First-principles data

compound & space group & system & theory & calculated minimum direct band gap [eV] & experiment \\
\hline
trigonal indium gallium nitride InGaN$_2$ & P3m1, No. 156 & - & GW (G0W0@PBEsol) & 0.738 & In0.5Ga0.5N (alloy, wurtzite, P63mc): band gap 1.75 eV (film, 295 K, optical absorption) \\
trigonal Al$_4$TeSe$_2$S & P3m1, No. 156 & - & PBE+D3(BJ) & 1.244 & - \\
Rb2PbSnBr6 & P4/mmm & on the lattice of Rb2PbSnI6 & revPBE+D3(BJ) & 1.579 & - \\
monoclinic hafnium tin oxide HfSn$_3$O$_8$ & Pm, No. 6 & under uniaxial strain of -0.8% in the [100] direction & GGA-PBE & 2.280 & - \\
orthorhombic GeZrO$_4$ & Cmmm, No. 65 & under uniaxial strain of +1% in the [010] direction & WC & 1.163 & - \\
monoclinic indium gallium aluminum nitride In$_2$Ga$_3$Al$_3$N$_8$ & Pm, No. 6 & Pm-type order, 43% pairs of dissimilar atoms & LAK & 1.747 & - \\
Ba2SrZr3O9 & P4/mmm & on the lattice of Ba2SrTi3O9 & HSE06 & 5.124 & - \\
tetragonal Sr$_2$H$_2$ClBr & P4mm, No. 99 & - & HSE06 & 4.973 & - \\
hexagonal lead zinc telluride PbZnTe$_2$ & P-6m2, No. 187 & - & HSE06 & 1.111 & - \\
hexagonal BN (boron nitride) & P6$_3$/mmc, No. 194 & biaxially strained by +2% in the (0001) plane & LDA & 3.333 & BN (hexagonal (h-BN), P63/mmc): smallest direct gap 6.45 eV (film, doped, 300 K, photocurrent excitation spectroscopy) \\
HfZr2GeO8 & P-42m & at 7.5 GPa & GGA-PBEsol & 4.040 & - \\
monoclinic tin zinc oxide SnZn$_3$O$_4$ & Cm, No. 8 & - & GGA-PBEsol & 1.475 & - \\
orthorhombic In$_2$AlPAs$_2$ & Imm2, No. 44 & shear strain of +1.5% between the [010] and [001] directions & rev-vdW-DF2 & 0.274 & - \\
α-cristobalite SiO2 & P41212 & +2% uniaxial strain along [110] & HSE06@PBE & 7.271 & unstrained SiO2 (P42/mnm): optical gap 8.75 eV (single crystal, 290 K, optical absorption threshold) \\
tetragonal HfZrN$_2$F$_2$ & P-4m2, No. 115 & under uniaxial strain of +2% in the [110] direction & GGA-PBEsol & 3.486 & - \\
γ-TeO2 & P212121 & +2.4% uniaxial strain along [100] & HSE06@PBE & 4.372 & unstrained TeO2 (alpha-TeO2 (paratellurite), P41212): smallest direct gap 3.79 eV (powder, diffuse reflectance spectroscopy) \\
rhombohedral GaAlPAs & R3m, No. 160 & biaxially strained by -0.5% in the (11-20) plane & HSE06@PBE & 2.118 & - \\
trigonal WMo$_3$S$_3$Se$_5$ & P3m1, No. 156 & biaxially strained by +1.6% in the (0001) plane & HSE06@PBE & 1.887 & - \\
BaSrTi2O6 & P4/mmm & - & GGA-PBE & 2.096 & BaSrTi2O6 (alloy, Pm-3m): smallest direct gap 3.96 eV (film, optical transmittance) \\
In$_3$GaSe$_3$S & - & free-standing 2D crystal, biaxial strain ε$_∥$ = +0.75% & GGA-PBE & 1.715 & - \\
hexagonal tungsten molybdenum selenide WMoSe$_4$ & P-6m2, No. 187 & - & GGA-PBEsol & 1.272 & WMoSe4 (alloy, P63/mmc): smallest direct gap 1.56 eV (optical absorption at room temperature) \\
orthorhombic MgSeO$_4$ (magnesium selenate) & Cmcm, No. 63 & biaxially strained by +1.5% in the (001) plane & LDA & 2.787 & - \\
trigonal magnesium cadmium sulfide MgCd$_5$S$_6$ & P3m1, No. 156 & - & GGA-PBEsol & 1.247 & - \\
cubic SrTiO3 & Pm-3m & at 1.5 GPa & GW (G0W0@PBE) & 3.696 & SrTiO3 (cubic perovskite, Pm-3m) at ambient pressure: smallest direct gap 3.75 eV (Γ-Γ) \\